First-principles data

Crystal & Symmetry & System & experiment & Functional & Remark & Result \\
\hline
PbZnBa2 & Fm-3m, cubic & - & - & PBEsol+SOC & - & energy of formation -0.44 eV/atom \\
chalcopyrite GaCuSe2 & I-42d, tetragonal & - & bulk modulus 71 GPa (chalcopyrite) & DFT-r2SCAN & - & bulk modulus 70 GPa \\
YBS3 & C2/m, monoclinic & +2.25% (001) biaxial strain & - & vdW-DF2 & - & energy relative to the unstrained cell 7.701 meV/atom; mean in-plane stress, positive in tension 2.745 GPa \\
TiHfSe4 & C2/m, monoclinic & fixed HfSnSe4 cell & - & DFT-r2SCAN & - & calculated band gap 0.28 eV \\
hexagonal close-packed Ru & - & +1.5% axial strain in the [0001] direction & - & TPSS & - & density of states within about 0.2 eV of the Fermi level 0.821 states/eV per atom; mean Fermi velocity 6.440 10⁵ m/s \\
Li2SiS3 & Cc, monoclinic & - & - & DFT-r2SCAN & - & energy of formation -1.23 eV/atom \\
SiSn & P63mc, hexagonal & -2% (0001) biaxial strain & - & DFT (LDA) & - & energy relative to the unstrained cell 10.30 meV/atom; mean in-plane stress, positive in tension -3.169 GPa \\
HgZn4STe4 & R3m & - & - & DFT (LDA) & - & calculated band gap 0.00 eV \\
GaIn2As3 & P3m1, trigonal & - & - & DFT-r2SCAN & - & lowest optical phonon at the zone centre (negative if imaginary) 41.47 cm⁻¹; mean lattice thermal conductivity at 300 K 17.32 W/(m K); lattice thermal conductivity across the c axis at 300 K 17.61 W/(m K); lattice thermal conductivity along the c axis at 300 K 16.74 W/(m K); mean lattice thermal conductivity at 300 K with a single isotope of each element 17.40 W/(m K) \\
In3AlBa & I4mm, tetragonal & fixed BaMgIn3 cell & - & r²SCAN+rVV10 & - & density of states within about 0.2 eV of the Fermi level 0.290 states/eV per atom \\
fluorite-type PtSn2 & Fm-3m & +2.4% biaxial strain in the (110) plane, other dimensions held & - & DFT-r2SCAN & - & mean distance to the nearest neighbour 2.836 Å; shortest distance from Pt to its first shell of neighbours 2.836 Å; longest distance from Pt to its first shell of neighbours 2.869 Å \\
NiIrSi & P42/mmc, tetragonal & - & - & DFT-r2SCAN & - & volume 13.5 Å³/atom \\
VWTa4 & P4/mmm, tetragonal & - & - & r²SCAN+rVV10 & - & volume 16.7 Å³/atom \\
AlCoNiTi & F-43m, cubic & - & - & DFT (LDA) & - & volume 11.8 Å³/atom \\
AlNi2 & Cmc21, orthorhombic & - & - & LAK & - & density of states within about 0.2 eV of the Fermi level 0.718 states/eV per atom \\
CdLi2SiS3Te & Cm, monoclinic & - & - & DFT-r2SCAN & - & static permittivity 8.2 \\
SnBrI & C2/m & on the lattice of PbBrI & - & rVV10 & without LO-TO splitting & top optical phonon 130 cm-1 \\
InGa4 & C2/m, monoclinic & - & - & DFT-HSE06 & - & density of states within about 0.2 eV of the Fermi level 0.283 states/eV per atom \\
Ta2TiBaO8 & C2/m, monoclinic & fixed BaTiV2O8 cell & - & DFT-HSE06 & - & calculated band gap 4.68 eV \\
BaAl2PtSi & I4mm & on the lattice of BaMg2PtSi & - & DFT-r2SCAN & - & density of states within about 0.2 eV of the Fermi level 0.440 states/eV per atom; Drude plasma energy (mean over directions) 4.487 eV; Drude plasma energy (in the basal plane) 4.823 eV; Drude plasma energy (along c) 3.727 eV; resistivity times mean free path, ρλ (mean over directions) 15.89 10⁻¹⁶ Ω m²; resistivity times mean free path, ρλ (in the basal plane) 13.67 10⁻¹⁶ Ω m² \\
AgCNS & C2/c & at 12 GPa & - & DFT-PBEsol & - & lowest optical phonon at the zone centre (negative if imaginary) 18.53 cm⁻¹; mean electronic relative permittivity 7.090; long-wavelength refractive index (mean over directions) 2.663 \\
ZnCdMg6S8 & P4/mmm, tetragonal & - & - & DFT-HSE06 & - & volume 17.8 Å³/atom \\
Sn2CsF5 & I4/mmm, tetragonal & - & - & rev-vdW-DF2 & - & volume 18.6 Å³/atom \\
ZnHg3S3Te & Pm, monoclinic & - & - & Stillinger-Weber (force field) & - & shear modulus (Hill average) 24.10 GPa; Young's modulus (Hill average) 64.50 GPa; Poisson's ratio (Hill average) 0.338; longitudinal speed of sound in a polycrystal 3.709 km/s; transverse speed of sound in a polycrystal 1.834 km/s; elastic Debye temperature 207.4 K \\
NbTaHfC2 & Imm2, orthorhombic & - & - & DFT-HSE06 & - & energy of formation -0.82 eV/atom \\
ottemannite (Sn2S3) & - & +0.5% axial strain in the [010] direction & - & DFT-PBEsol & without LO-TO splitting & top optical phonon 309 cm-1 \\
GaSc2Mg & P4/mmm, tetragonal & - & - & PET-OMat-S (machine-learned potential) & doubtful: it relaxed to a cell whose proportions differ from the given one's by over 8% & elastic constant C44 66.59 GPa; Poisson's ratio (Hill average) 0.289; longitudinal speed of sound in a polycrystal 5.243 km/s; transverse speed of sound in a polycrystal 2.854 km/s; elastic Debye temperature 345.9 K \\
Sn2HfGeP4 & Cm & - & - & DFT-r2SCAN & - & energy of formation -0.10 eV/atom \\
Zn3CdSeTe3 & Amm2, orthorhombic & - & - & PET-MAD-S 1.6 (machine-learned potential) & - & lowest optical phonon at the zone centre (negative if imaginary) 32.52 cm⁻¹; mean lattice thermal conductivity at 300 K 4.567 W/(m K); mean lattice thermal conductivity at 300 K with a single isotope of each element 4.693 W/(m K) \\
B2 HfCo & Pm-3m, cubic & - & volume 15.84 Å³/atom (diffraction) & MACE-MPA-0 (machine-learned potential) & not the ground state & volume 15.6 Å³/atom \\
La2TeH4 & R-3m, rhombohedral & - & - & DFT-PBEsol & - & elastic Debye temperature 341.3 K \\
AlScN2 & P2/m, monoclinic & - & - & r²SCAN+rVV10 & doubtful: it includes the strain energy of another functional's geometry & energy of formation -1.81 eV/atom \\